{"formula": "Si", "sg": "Ia-3", "xc": "GGA-PBE", "mean atomic volume [Å³/atom]": 18.4, "lab value": "volume = 18.26 Å³/atom (diffraction)"}
{"formula": "monoclinic GeSi3O8", "sg": "P2/m", "xc": "PBEsol+U", "mean atomic volume [Å³/atom]": 8.3}
{"formula": "monoclinic ZrVS2Se2", "sg": "Pm", "case": "+2% uniaxial strain along [001], other dimensions held", "xc": "PBE+D3(BJ)", "average nearest-neighbor distance ⟨dNN⟩ [Å]": 2.464, "minimum first-shell distance around Se [Å]": 2.537, "longest Se–X distance (X = first-shell neighbor) [Å]": 2.691}
{"formula": "orthorhombic Nb2ZrTiO8", "sg": "Pmm2", "xc": "MACE-MPA-0 (machine-learned potential)", "lowest optical phonon frequency at Γ (imaginary shown as negative) [cm^-1]": -155.2}